Calculated properties

| formula | symmetry | system | experiment | method | remark | result |
|---|---|---|---|---|---|---|
| tetragonal Fe2Ni3Cu | P4/mmm | - | - | PBEsol | - | lattice parameter a 2.481 angstrom; c lattice constant 10.50 angstrom; mass density 9.023 g/cm^3; mean nearest-neighbor separation 2.465 angstrom; avg. distance from Ni to its 12 NNs 2.479 angstrom |
| monoclinic Y6SbTe3S2 | C2/m | - | - | r2SCAN | - | lattice parameter a 7.252 angstrom; b-axis length 12.54 angstrom; c lattice constant 7.435 angstrom |
| K2H2FeOF5 | C2/c | Ca substituting for K, 1 in 8 | - | r2SCAN | - | lattice parameter a 9.602 angstrom; b-axis length 7.746 angstrom; c lattice constant 7.869 angstrom; doped-site bond distance d_avg, averaged over the 7 nearest neighbours 2.386 angstrom; per-atom volume change ΔV/V0 -2.265 % |
| tetragonal SrAuBi2 | P4/nmm | - | - | r2SCAN | - | lattice parameter a 4.777 angstrom; c lattice constant 10.25 angstrom; mass density 9.970 g/cm^3; mean nearest-neighbor separation 3.158 angstrom; shortest nearest-neighbor distance 2.925 angstrom |
| TiPdGe | P-62m | - | a = 6.603, c = 3.7 Å (293 K, diffraction) | r2SCAN | - | lattice parameter a 6.594 angstrom; c lattice constant 3.716 angstrom |
| rhombohedral Ba2LaRuO6 | R-3 | - | - | r2SCAN | not the ground state | lattice parameter a 6.087 angstrom; c lattice constant 14.67 angstrom |
| trigonal Ca3Zn2Ga | P-3m1 | - | - | PBEsol | - | lattice parameter a 5.106 angstrom; c lattice constant 12.55 angstrom; mass density 3.759 g/cm^3; mean nearest-neighbor separation 3.110 angstrom; shortest nearest-neighbor distance 3.099 angstrom |
| tetragonal Hf3Se | I-4 | - | - | PBEsol | - | lattice parameter a 10.85 angstrom; c lattice constant 5.282 angstrom; mass density 13.13 g/cm^3; mean nearest-neighbor separation 2.709 angstrom; shortest nearest-neighbor distance 2.695 angstrom |
| trigonal HfSnSe4 | P-3m1 | arsenic incorporated on the selenium sublattice (next to 3 Sn), substitution level 1/16 | - | r²SCAN+D3(BJ) | - | lattice parameter a 3.769 angstrom; c lattice constant 12.54 angstrom; doped-site bond distance d_avg, averaged over the 3 nearest neighbours 2.718 angstrom; per-atom volume change ΔV/V0 -0.061 % |
| hexagonal CePdSb | P63/mmc | - | - | PBEsol | - | lattice parameter a 4.555 angstrom; c lattice constant 7.778 angstrom; mass density 8.752 g/cm^3; mean nearest-neighbor separation 2.843 angstrom; shortest nearest-neighbor distance 2.630 angstrom |
| ScCo4Au | F-43m | - | - | r2SCAN | - | lattice parameter a 6.837 angstrom |
| monoclinic Ru5Rh | C2/m | - | - | r2SCAN | - | lattice parameter a 9.739 angstrom; b-axis length 2.702 angstrom; c lattice constant 12.69 angstrom; mass density 12.45 g/cm^3; mean nearest-neighbor separation 2.627 angstrom; conventional unit cell angle β 103.6 deg |
| trigonal SrMg2F6 | P-31m | - | - | PBEsol | - | lattice parameter a 5.236 angstrom; c lattice constant 5.156 angstrom; mass density 3.394 g/cm^3; mean nearest-neighbor separation 2.037 angstrom; shortest nearest-neighbor distance 1.987 angstrom |
| tetragonal ZrTaSi | P4/nmm | - | - | r2SCAN | - | lattice parameter a 3.827 angstrom; c lattice constant 7.436 angstrom |
| rhombohedral P4N3Cl11 | R3 | - | - | r2SCAN | - | lattice parameter a 10.82 angstrom; c lattice constant 14.51 angstrom |
| monoclinic Sb8Te3 | C2/m | iodine incorporated on the tellurium sublattice (6-fold site), substitution level 1/9 | - | r²SCAN+D3(BJ) | - | lattice parameter a 7.523 angstrom; b-axis length 4.338 angstrom; c lattice constant 21.49 angstrom; doped-site bond distance d_avg, averaged over the 6 nearest neighbours 3.314 angstrom; per-atom volume change ΔV/V0 0.773 % |